Simulation summary

Compound & Space group & measured & Functional & Volume [Å³/atom] \\
\hline
Ba2TiOF6 & Cc & volume = 15.49 Å³/atom (diffraction) & GGA-PBEsol & 15 \\